MoSiC2 (P-4m2, #115) was studied in GGA-PBEsol (remark: without LO-TO splitting), where its ω_max(Γ) equals 702 cm^-1.

β-cristobalite SiO2 (I-42d, #122) was studied in GGA-PBEsol (remark: without LO-TO splitting), where its ω_max(Γ) equals 1110 cm^-1. As measured, SiO2 (rutile (stishovite), P42/mnm) has a highest zone-centre phonon of 967 cm⁻¹ (Raman scattering).

CaCN2 (R-3m) (+1.5% biaxial strain in the (0001) plane) was studied in GGA-PBEsol (remark: without LO-TO splitting), where its ω_max(Γ) equals 2074 cm^-1. As measured, unstrained CaCN2 (R-3m) has a highest zone-centre phonon of 2031 cm⁻¹ (powder, IR absorption).

BaPb2P2 (P-3m1) was studied in DFT-LDA (remark: without LO-TO splitting), where its ω_max(Γ) equals 218 cm^-1.

PtZn (P-6m2, #187) (fixed LiPt cell) was studied in PET-OMat-S (machine-learned potential) (remark: without LO-TO splitting), where its ω_max(Γ) equals 251 cm^-1.

Ga2Au (Fm-3m, #225) (at 5 GPa) was studied in WC (remark: without LO-TO splitting), where its ω_max(Γ) equals 170 cm^-1.

Within DFT-LDA, CaCl2 (Fm-3m, #225) (remark: without LO-TO splitting) is found to have an ω_max(Γ) of 206 cm^-1.

perovskite ZnKF3 (at 12 GPa) was studied in GGA-PBEsol (remark: without LO-TO splitting), where its ω_max(Γ) equals 552 cm^-1. Measurements on ZnKF3 (Pm-3m) at ambient pressure find a highest zone-centre phonon of 408.1 cm⁻¹ (single crystal, infrared reflectivity at room temperature).

AlBaGeH (P3m1, #156) (at 4 GPa) was studied in PBE+D3(BJ) (remark: without LO-TO splitting), where its ω_max(Γ) equals 1286 cm^-1. In experiments on AlBaGeH (P3m1) at ambient pressure, the highest zone-centre phonon is 1250 cm⁻¹ (powder, infrared and inelastic neutron scattering).

cubic Li2S was studied in PET-OMAD-S (machine-learned potential) (remark: without LO-TO splitting), where its ω_max(Γ) equals 379 cm^-1. Measurements on it find a highest zone-centre phonon of 373 cm⁻¹ (powder, Raman spectroscopy).

Within optB86b-vdW, AlN (F-43m, #216) (remark: without LO-TO splitting) is found to have an ω_max(Γ) of 649 cm^-1. In experiments on AlN (F-43m), the highest zone-centre phonon is 646 cm⁻¹ (film, infrared spectroscopic ellipsometry).

ordered Ga0.75Al0.25Sb (P-43m, #215) was studied in GGA-PBEsol (remark: without LO-TO splitting), where its ω_max(Γ) equals 313 cm^-1.